DFT results

o-MAX TiMo₂AlC₂ by MACE-MPA-0 (machine-learned potential) → G_VRH 126.5 GPa, aggregate Young's modulus Y (VRH) 318.8 GPa, stiffness matrix element C11 420.3 GPa, stiffness matrix element C12 130.8 GPa, stiffness matrix element C13 148.3 GPa, stiffness matrix element C33 313.2 GPa
ZnP2 [Pna21] by PET-MAD-S 1.6 (machine-learned potential) → G_VRH 46.65 GPa, aggregate Young's modulus Y (VRH) 114.8 GPa, ν_VRH 0.231, aggregate compressional wave velocity VP 6.103 km/s, polycrystalline transverse sound velocity 3.610 km/s, Debye temperature ΘD from the average sound velocity 440.9 K; vs experiment: ZnP2 (P43212): shear modulus 39.3 GPa (by ultrasound, on a single crystal); ZnP2 (α, P41212): Debye temperature 465 K